According to r²SCAN+rVV10, Ca2MnTaO6 [P21/m] has a largest spin moment on one atom of 3.475 μB.
At the r²SCAN-L level, the (010) surface of CaAuInGa [Cmc21] (15.8 Å film) (remark: doubtful: it includes the strain energy of another functional's geometry) shows a surface energy of 0.64 J/m².
According to r2SCAN, a gallium-on-cadmium substitution (Ga_{Cd}) in zinc blende cadmium selenide (site fraction 1/16) has a lattice constant a of 6.130 Å, a mean distance from the doped site to its 4 nearest neighbours of 2.480 Å and a change in volume per atom of -0.177 %.
According to revTPSS, the (100) surface of YBO2Se [Cmc21] (11.2 Å film) (remark: doubtful: it includes the strain energy of another functional's geometry) has a surface energy of 0.41 J/m².
At the LDA level, Zr2CrZn [No. 123] shows a density of states within about 0.2 eV of the Fermi level of 1.099 states/eV per atom and a mean Fermi velocity of 2.858 10⁵ m/s.
According to LDA, the (11-20) surface of Mg2Cd2S3Te [P3m1] (10.5 Å film) has a calculated smallest direct gap of 1.518 eV.
Experiment gives Sr2Bi3 (Pnna) a volume of 35.03 Å³/atom (diffraction). According to PBEsol, Sr2Bi3 [No. 71] has a volume of 34.4 Å³ per atom.
According to PBEsol, a neutral tantalum vacancy (V_{Ta}) (site 2 of 2) in NaSr2Ta3O9 [No. 164] (supercell size: 30 atoms) has a mean outward shift of the defect site's first shell of neighbours of 0.105 Å and a largest shift of a host atom of 0.401 Å.
According to r2SCAN, Ta3W2Al6 [Cmmm] has a volume of 15.9 Å³ per atom.
According to r2SCAN, GaAl2N3 [No. 157] has a lattice constant a of 5.424 Å, a lattice constant c of 5.058 Å, a density of 4.271 g/cm³, a mean distance to the nearest neighbour of 1.896 Å and a shortest distance between two atoms of 1.873 Å.
At the AM05 level, the (11-20) surface of LaLuO3 [P3m1] (7.5 Å film) shows an ionization potential of 3.92 eV.
According to LDA, a bismuth-on-selenium substitution (Bi_{Se}) in CsPSSe2 [No. 71] (site fraction 1/16) has a net spin moment of the cell of 1 μB and a largest spin moment on one atom of 0.802 μB.
According to HSE12s, the (010) surface of ScAlO3 [P21/m] (11.3 Å film) has a calculated band gap of 5.12 eV.
According to r²SCAN0, an iodine-on-bromine substitution (I_{Br}) in H4CoO2Br2 [No. 12] (site fraction 1/6) (remark: doubtful) has a calculated widest gap near the Fermi level of 5.203 eV.
At the HSE06 level, a (11-20)-oriented surface of zinc(II) oxide [No. 160] (9.7 Å thick film) shows a surface energy of 1.02 J/m².
According to r2SCAN, a (10-11)-oriented surface of Ni2CuAl4 [No. 166] (10.4 Å thick film) has a mean distance to the nearest neighbour of 2.397 Å, a distance between the film's outermost nuclei of 9.535 Å and a shortest distance between two atoms of 2.291 Å.
According to LAK, CrWB2 [No. 109] has a density of states within about 0.4 eV of the Fermi level of 0.436 states/eV per atom.
At the PBEsol level, a neutral palladium-on-germanium antisite defect (Pd_{Ge}) in PdGeTe [No. 198] (supercell size: 24 atoms) shows a density of states within about 0.4 eV of the Fermi level of 0.377 states/eV per atom.
At the HSE06 level, a (0 0 1)-oriented surface of Ti3CuAl2 [No. 10] (20.5 Å thick film) shows a density of states within about 0.2 eV of the Fermi level of 0.775 states/eV per atom.
According to r2SCAN, MnIr3 [No. 194] (remark: not the ground state) has a net moment of 0.59 μB per atom.
According to r2SCAN, Pb3SSeTe [C2/m] (remark: doubtful) has a mean electron mass of 0.18 electron masses.
According to HSE06, VTi3C3N [R3m] has a density of states within about 0.4 eV of the Fermi level of 0.249 states/eV per atom.
According to HSE06, a neutral tellurium-on-selenium antisite defect (Te_{Se}) (site 5 of 5) in ordered CdS0.25Se0.625Te0.125 [No. 8] (supercell size: 32 atoms) has a mean outward shift of the defect site's first shell of neighbours of 0.119 Å and a largest shift of a host atom of 0.171 Å.
At the r2SCAN level, ordered Sn0.5Ge0.25Si0.25 [No. 164] shows a lattice constant a of 4.251 Å and a lattice constant c of 14.31 Å.